Computed values

| crystal | symmetry | case | method | remark | result | experimental value |
|---|---|---|---|---|---|---|
| RuCo2 | Amm2 | - | DFT (LDA) | - | theoretical Eg 0.00 eV | - |
| tetragonal ordered InAs₀.₅Sb₀.₅ | P4̄m2 | - | RPBE+D3 | without LO-TO splitting | highest-frequency Γ mode without LO–TO splitting 189 cm⁻¹ | - |
| Pb8S2Se3Te3 | Pmm2 | +2% uniaxial strain along [001] | GFN1-xTB (tight binding) | - | cell volume per atom 28.3 Å³ per atom | - |
| trigonal ordered AlP₀.₅As₀.₅ | P3m1 | - | DFT (LDA) | - | theoretical Eg 1.49 eV | - |
| trigonal ScCu₂GaO₄ | P3̄m1 | - | PBE0 | - | theoretical smallest direct gap 4.149 eV | - |
| cubic K₂SeBr₆ | Fm3̄m | uniaxially strained by -2% along [111] | DFT-r2SCAN | - | cell volume per atom 31.8 Å³ per atom | unstrained K2SeBr6 (Fm-3m): volume = 30.91 Å³/atom (diffraction) |
| rhombohedral GaAlO₃ | R3̄c | - | DFT-PBE | - | cell volume per atom 9.6 Å³ per atom | - |
| NaCl-type SrTe | - | - | DFT-PBE | - | a 6.723 Å; mass density 4.703 g/cm^3; average nearest-neighbor distance 3.362 Å; shortest bond length from Sr to its first coordination sphere 3.362 Å; longest Sr bond length in the first coordination shell 3.362 Å | a = 6.65 Å (rock salt), density = 4.83 g/cm³ (rock-salt) |